First-principles data

When Li5CoF8 (lithium cobalt fluoride) (space group R-3m) is calculated with PBE+U, the formation enthalpy is -2.93 eV atom⁻¹.
When Ti3V3Al2C4 (titanium vanadium aluminum carbide) (space group P3m1) is calculated with r²SCAN, the density is 4.694 g/cm^3, the mean distance to the closest neighbouring atom is 2.178 Å, the lattice parameter a is 2.998 Å, the lattice parameter c is 18.11 Å and the average V-site bond length (first coordination sphere) is 2.060 Å.
When In2PAs (space group P-4m2) is calculated with revPBE (remark: without LO-TO splitting), the highest phonon wavenumber at q = 0 (without LO–TO splitting) is 275 cm-1.
We ran PBE on GaP (gallium phosphide) (space group R-3m) and found that its lattice parameter a is 3.885 Å, its lattice parameter c is 19.30 Å, its density is 3.977 g/cm^3 and its mean distance to the closest neighbouring atom is 2.312 Å. Measurements on GaP (zincblende, F-43m) find a density of 4.13 g/cm³ (300 K).
We ran PBEsol on baddeleyite-type TiO2 (remark: doubtful) and found that its direction-averaged hole mass mh (harmonic mean) is 1.484 m_0. In the lab, TiO2 (anatase, I41/amd) shows a hole mass of 0.8 m_e.
When a sheet of ZrSe2 (-2.4% uniaxial strain along a shortest lattice vector) is calculated with PBE0@PBE, the electron affinity is 4.49 eV.
We ran PBEsol on Rb3Sr (space group Pm-3m) and found that its bulk modulus is 4 GPa.
When Ta2O5 (tantalum oxide) (space group Cmmm) (biaxially strained by -0.8% in the (001) plane) is calculated with LDA, the calculated direct band gap is 2.675 eV. As measured, unstrained Ta2O5 (Amm2) has a band gap of 4.0 eV (powder, diffuse reflectance).
When Sn9Si (space group R3m) is calculated with r2SCAN+rVV10 (remark: doubtful: it includes the strain energy of another functional's geometry), the formation enthalpy is 0.06 eV atom⁻¹.
When intermetallic Co2MoAl (space group Fm-3m) is calculated with PBE, the atomic volume is 12.8 A^3/atom.
We ran r²SCAN on intermetallic CeSn3 (space group Pm-3m) and found that its νH is 0.283, its longitudinal acoustic velocity (polycrystalline average) is 3.777 km/s, its S-wave velocity of the polycrystalline material is 2.078 km/s and its Debye temperature (elastic) is 233.3 K.
When PdPtSi (space group P-62m) is calculated with PBE, the density is 12.43 g/cm^3, the mean distance to the closest neighbouring atom is 2.458 Å, the lattice parameter a is 6.459 Å, the lattice parameter c is 3.656 Å and the average Pt-site bond length (4 nearest neighbors) is 2.455 Å.
We ran PBEsol on Hf3NbO8 (space group P-4m2) and found that its density is 9.763 g/cm^3, its mean distance to the closest neighbouring atom is 2.055 Å, its lattice parameter a is 3.553 Å, its lattice parameter c is 10.19 Å and its average Nb-site bond length (4 nearest neighbors) is 2.039 Å.
We ran PBE+D4 on a sheet of Sb2S3 (uniaxial Δa/a0 = -0.8%, with a the shortest lattice vector) and found that its VBM depth below vacuum is 5.71 eV.
We ran LDA on HfSSe (space group P3m1) (+3% biaxial strain in the (0001) plane, other dimensions held) and found that its direction-averaged hole mass mh (harmonic mean) is 0.266 m_0.
When YAgTe2 (space group P-421m) (-1% uniaxial strain along [110]) is calculated with PBE, the calculated VBM–CBM gap is 0.84 eV.
We ran PBEsol on CSi3 (space group P3m1) and found that its density is 2.761 g/cm^3, its mean distance to the closest neighbouring atom is 2.019 Å, its lattice parameter a is 3.365 Å, its lattice parameter c is 5.906 Å and its average C-site bond length (4 nearest neighbors) is 1.989 Å.
When CdZnSe2 (space group Pmn21) is calculated with HSE06@PBE, the calculated VBM–CBM gap is 1.54 eV. In the lab, CdZnSe2 (alloy, F-43m) shows a band gap of 2.1 eV (experimental value quoted from Adachi's 2009 compilation).
We ran r²SCAN on Zr3Ti3C2N4 (space group Cm) and found that its DOS within ~0.4 eV of EF is 0.331 states/eV per atom.
When TaVS5 (tantalum vanadium sulfide) (space group Pmm2) (sheared by +1.5% between the [100] and [010] axes) is calculated with r2SCAN+D3(BJ)-ATM, the DOS within ~0.2 eV of EF is 0.220 states/eV per atom.
We ran LDA on Nb2CN (space group Fd-3m) and found that its DOS within ~0.4 eV of EF is 0.360 states/eV per atom.
We ran PBEsol on Bi2Al4O9 (bismuth aluminum oxide) (space group Pbam) (biaxially strained by +2% in the (001) plane) and found that its calculated VBM–CBM gap is 2.78 eV.
We ran PBEsol on Cr2VAs2I2 (space group C2/m) (+1.6% [001] uniaxial strain) and found that its lattice parameter a is 13.46 Å, its cell parameter along the b axis is 3.786 Å, its lattice parameter c is 6.887 Å, its density is 5.862 g/cm^3, its mean distance to the closest neighbouring atom is 2.547 Å and its distance from arsenic to the closest atom in its first coordination shell is 2.441 Å.
When Ge5HfN8 (space group Pm) is calculated with PBE, the density is 5.706 g/cm^3, the mean distance to the closest neighbouring atom is 1.874 Å, the lattice parameter a is 8.205 Å, the cell parameter along the b axis is 3.176 Å, the lattice parameter c is 8.258 Å and the angle β between the conventional lattice vectors a and c is 117.9 °.
When TiSiO4 (space group Pnc2) (biaxially strained by -1% in the (001) plane) is calculated with rigid-ion Morse (force field) (remark: doubtful: it relaxed to a cell whose proportions differ from the given one's by over 8%), the strain-induced change in total energy is 3.006 meV/atom and the avg. in-plane stress (+ = tension) is -4.953 GPa.
We ran GW (G₀W₀@PBEsol) on 4H-SiC and found that its calculated VBM–CBM gap is 3.06 eV. Experiment gives it a band gap of 3.26 eV (4H polytype).
We ran rev-vdW-DF2 on a sheet of InSbSe3 (on the lattice of BiSbSe3) and found that its calculated VBM–CBM gap is 0.68 eV.
We ran CHGNet 0.3.0+D3(BJ) (machine-learned potential) on Sr2PbSnO6 (strontium lead tin oxide) (space group C2/m) and found that its atomic volume is 14.3 A^3/atom.
When Ag3SBr (space group R32) is calculated with optB88-vdW (remark: doubtful: it includes the strain energy of another functional's geometry), the formation enthalpy is -0.24 eV atom⁻¹.
We ran MACE-MPA-0 (machine-learned potential) on GeSiO4 (space group P21/c) and found that its atomic volume is 8.9 A^3/atom.
When Ge3Si3N8 (space group Cc) ((001) biaxial strain, ε∥ = +1.5%, ε⊥ = 0) is calculated with PBE (remark: doubtful), the direction-averaged hole mass mh (harmonic mean) is 1.471 m_0.
We ran LDA on a sheet of WMoS2Se2 (+0.75% in-plane biaxial strain) and found that its VBM depth below vacuum is 5.69 eV.